First-principles data

## InVO4 (space group Pnc2)
GGA-PBEsol results
remark: without LO-TO splitting
ω$_{max}$(Γ): 862 cm-1
lab value: InVO4 (Cmcm): highest zone-centre phonon = 918 cm⁻¹ (Raman)

## SrNb$_2$Au$_2$ (space group I4/mmm)
r²SCAN results
formation enthalpy: -0.08 eV/atom